First-principles data

a CaLaAlTiO6(10-1) slab (Pc, no. 7) was studied in r2SCAN, where its surface energy equals 1.52 J/m2.
Rb10K9In(N3)20 (P1, no. 1) was studied in r²SCAN+rVV10, where its shear modulus equals 12 GPa and its Young's modulus equals 30 GPa.
Lu2Te3 (Fddd) was studied in r²SCAN+D4, where its volume equals 32.8 Å³/atom.
Within r2SCAN, Zr2O3(OH)2 (P21/c) is found to have an energy of formation of -2.81 eV/atom.
Within r2SCAN, the (110) surface of Heusler Rh2MnGe (Fm-3m) is found to have a surface energy of 1.54 J/m2.
The (100) surface of LiPrSiO4 (I-4) was studied in r2SCAN, where its surface energy equals 0.91 J/m2.
a Na2PtCuAl4Ge2(001) slab (I4/mmm, no. 139) was studied in PBEsol, where its surface energy equals 0.23 J/m2.
Within r²SCAN+rVV10, Ca5Al2As6 (Pbam, no. 55) is found to have a net moment of 0.00 μB/atom.
Hg6SnAs2S2F6 (P3m1, no. 156) was studied in r2SCAN, where its net moment equals 0.00 μB/atom.
Within r²SCANh, ZnBeS2 (R3m, no. 160) is found to have a theoretical least direct gap of 4.53 eV, a density of 3.39 g/cm³ and an energy above competing phases of 54 meV/atom.
Within r2SCAN, MgRe2Al (P4mm, no. 99) is found to have a bulk modulus of 161 GPa.
Within r2SCAN, La5O2NS4 (C2/m, no. 12) is found to have a net moment of 0.00 μB/atom.
Within r²SCAN+D4, As2Se2S (Pnma) is found to have an energy of formation of -0.11 eV/atom.
CsIr2B2 (Fddd, no. 70) was studied in r²SCAN+rVV10, where its net moment equals 0.00 μB/atom.
Within r2SCAN, Cs2PbHf2O6 (P21, no. 4) is found to have an energy of formation of -2.67 eV/atom.
YAl3S6 (P-31c, no. 163) was studied in r2SCAN, where its energy of formation equals -1.52 eV/atom.
Pd2PtCu4 (P-1) was studied in r2SCAN, where its net moment equals 0.00 μB/atom.
Within HSE06, LaTaOF6 (P21) is found to have a theoretical least direct gap of 6.73 eV.
Ca2Pd2Ga (C2/c) was studied in r2SCAN, where its net moment equals 0.00 μB/atom.
Within r2SCAN, KB4C2N3 (Amm2, no. 38) is found to have a volume of 13.6 Å³/atom.
KNa7GdGa5Ge6O24(BH4)2 (P1, no. 1) was studied in HSE06, where its theoretical least direct gap equals 5.45 eV.
When Ta2Si (C16, I4/mcm) is measured, the density is 13.5 g/cm³ (calculated from lattice constants). Within r2SCAN, ditantalum silicide (Ta2Si) (P4/nmm, no. 129) (spin-restricted) is found to have a density of 13.05 g/cm³, a cohesive energy of 7.11 eV/atom and a states at Fermi level of 0.578 per eV per atom.
KGd(CO3)2 (Pmc21, no. 26) was studied in an estimate of Ce³⁺'s light (PBEsol ΔSCF and a learned potential's force constants, scaled to measurement), where its estimated energy of Ce³⁺'s 5d-4f emission equals 3.33 eV.
Within r²SCAN+U+rVV10, a CuMg2O3(010) slab (Immm, no. 71) is found to have a surface energy of 1.13 J/m2.
GaAlN2 (I-42d) was studied in HSE06 with spin-orbit coupling where it matters, over all directions, where its mean electron mass equals 0.27 m_e.
Within r²SCAN+U, PdCrO4 (C2/c, no. 15) is found to have a volume of 14.7 Å³/atom.
ordered Mg0.25Zn0.75O (P-43m, no. 215) was studied in DD-r²SCANH with spin-orbit coupling, where its excess of the least direct gap over the band gap by DD-r2SCANH equals 0.00 eV.
Cu2Mg2(SO4)3 (Pbcn, no. 60) was studied in r2SCAN, where its hole self-trapping energy equals 0.99 eV and its depth of the self-trapped hole's level equals 2.06 eV.
Within r2SCAN, tetragonal double perovskite barium yttrium tantalate is found to have a density of 7.05 g/cm³, an energy above competing phases of -85 meV/atom and a cohesive energy of 6.80 eV/atom.
NaBa2PI2 (P-3m1) was studied in r²SCAN+rVV10, where its bulk modulus equals 25 GPa.
ZrTaSi2PS (P21/m, no. 11) was studied in r2SCAN, where its volume equals 16.2 Å³/atom.
YBi11W4Te4O42 (P1) was studied in r²SCAN+U, where its energy of formation equals -1.71 eV/atom.